Computed values

lonsdaleite (C) [P63/mmc]; WC; shear modulus (VRH average): 512.5 GPa; E_Hill: 1100 GPa; elastic constant C11: 1166 GPa; elastic constant C12: 102.4 GPa; elastic constant C13: 7.04 GPa; elastic constant C33: 1300 GPa [lab value: C (diamond, Fd-3m): shear modulus = 536 GPa (isotropic-solid value), Young's modulus = 1200 GPa (natural diamond)]
rutile-type silica(001) surface, d_slab = 6.7 Å; DFT (PBE) (remark: doubtful: it includes the strain energy of another functional's geometry); surface energy σ: 2.6 J/m2 [lab value: SiO2 (phase not stated): mean surface energy = 0.2577 J/m² (powder, filler surface in air, sum of dispersion and polar components, gravimetric wetting measurement)]
CoAuZn2(110) surface [P4/mmm], d_slab = 4.4 Å; DFT (PBE); net magnetic moment μ: 0.4 μB/atom
Bi6Te6Se2S, two-dimensional structure; DFT-LDA (remark: doubtful: it includes the strain energy of another functional's geometry); E_mix (reference: Bi2Te2Se and Bi2Te2S sheets of the same type): 2.378 meV atom⁻¹
ordered Hf0.5Ti0.5VO4 [Pmmm]; MACE-MPA-0 (machine-learned potential); bulk modulus K: 206 GPa
wurtzite zinc selenide(10-10) surface [P63mc], d_slab = 10.4 Å; DFT (PBEsol); mean NN distance: 2.390 Å; slab thickness between the outermost nuclei: 8.467 Å; shortest interatomic distance: 2.324 Å
GeSb2Se4, neutral Se vacancy (site 2 of 4) in a sheet, 28-atom cell; r2SCAN meta-GGA (remark: doubtful); ionization potential: 4.9 eV
ordered PdAs0.5P1.5 [P1]; DFT (PBEsol); mixing energy relative to PdAs2 and PdP2 in the C2/c structure: 19.12 meV atom⁻¹
rock-salt InN [Fm-3m], (001) surface, 9.3 Å film; LDA (VWN) (remark: doubtful: it includes the strain energy of another functional's geometry); surface energy σ: 1.1 J/m2
ordered Ge0.5Si0.5O2(110) surface [C2221], d_slab = 5.0 Å; r2SCAN meta-GGA; calculated bandgap: 5.0 eV
Fe3Ru [Pm-3m]; DFT (PBEsol) (remark: doubtful); bulk modulus K: 322 GPa
rutile TiO2 [P42/mnm], (001) surface, 8.8 Å film; DFT-LDA; mean NN distance: 1.792 Å; slab thickness between the outermost nuclei: 7.476 Å; shortest interatomic distance: 1.761 Å
NbW2CN2 [C2], neutral N self-interstitial, simulation box of 24 atoms; DFT (PBEsol); largest displacement magnitude among host-lattice atoms: 0.585 Å
In2WO6(001) surface [P42/mnm], d_slab = 14.5 Å; r2SCAN meta-GGA; surface energy σ: 1.4 J/m2
VGe2As [R3m], sheet, 1 layer; rev-vdW-DF2; workfunction: 4.6 eV
zinc silicon nitride (ZnSiN2) [R3m]; MACE-MPA-0 (machine-learned potential); bulk modulus K: 163 GPa
SnSSe [P3m1]; HSE06 hybrid DFT; calculated widest gap in the density of states around EF: 1.000 eV; calculated electronic gap between occupied and empty levels: 1.000 eV [lab value: SnSSe (alloy, P-3m1): band gap = 1.59 eV (nanostructure, diffuse reflectance)]
MgRuN2 [R3m]; SevenNet-l3i5 (machine-learned potential); bulk modulus K: 141 GPa
ThReB4(010) surface [Cmmm], d_slab = 14.3 Å; DFT (PBEsol); surface energy σ: 2.6 J/m2
ScBiSb2Te6 [Pm]; PET-OMAD-S+D3(BJ) (machine-learned potential) (remark: without LO-TO splitting); highest phonon wavenumber at q = 0 (without LO–TO splitting): 226 cm-1
CoCu5S8 [R-3m]; TPSS (remark: doubtful: it includes the strain energy of another functional's geometry); ΔHf: -0.1 eV atom⁻¹
ordered SnS1.75Se0.25 [Pm], Sb-for-Sn substitution (site 4 of 4), substituted fraction x = 1/8; revPBE+D3(BJ) (remark: doubtful: it includes the strain energy of another functional's geometry); substitution energy: 1.1 eV
hexagonal zinc sulfide, neutral Li in an interstitial position, sulfur-rich, 36 atoms/cell; r²SCAN+D3(BJ)-ATM; E_form: 1.4 eV
VAl(110) surface [P4/mmm], d_slab = 7.6 Å; PET-MAD-S 1.6 (machine-learned potential); surface energy σ: 1.9 J/m2
Zr12MnNiTe4 [P-62m]; DFT (PBE); mean atomic volume: 21 A^3/atom
GaBNAs [P-6m2]; PBE+D3(BJ); mean atomic volume: 16 A^3/atom
La3Ti2AlO9 [P-3m1]; DFT (PBEsol) (remark: doubtful: it includes the strain energy of another functional's geometry); mixing energy relative to LaAlO3 and LaTiO3 in the Pm-3m structure: 26.61 meV atom⁻¹
L12 PtNi3(111) surface [Pm-3m], d_slab = 6.2 Å; DFT-LDA; net magnetic moment μ: 0.6 μB/atom
zinc tin nitride (ZnSnN2) [R3m], (11-20) face, d_slab = 5.1 Å; DFT (PBE); CBM depth below vacuum: 5.0 eV
hcp Cd [P63/mmc]; DFT (PBEsol); density of electronic states g(E) within roughly 0.2 eV on either side of the Fermi level: 0.216 states/eV per atom; mean Fermi speed: 14.39 10⁵ m/s
AlN [Fm-3m], (110) surface, 7.2 Å film; DFT (PBEsol); ionization potential: 4.5 eV [lab value: AlN (P63mc): ionisation energy = 9.5 eV (air-exposed epitaxial film, unchanged after sputter and anneal, synchrotron ARUPS)]
ordered In0.8Al0.2P0.6As0.4(11-20) surface [R3m], d_slab = 6.2 Å; r²SCAN+rVV10 (remark: doubtful: it includes the strain energy of another functional's geometry); surface energy σ: 0.8 J/m2